SevenNet-l3i5 (machine-learned potential) predicts that CrB-type YCo [Cmcm, No. 63] has an average volume per atom of 20.2 A^3/atom.

OFR2 predicts that AuCu [R-3m] (remark: doubtful: it includes the strain energy of another functional's geometry) has a formation energy per atom of 0.03 eV atom⁻¹. When AuCu (P4/mmm) is measured, the formation enthalpy is -18 kJ/mol (at 320 K, by liquid tin solution calorimetry).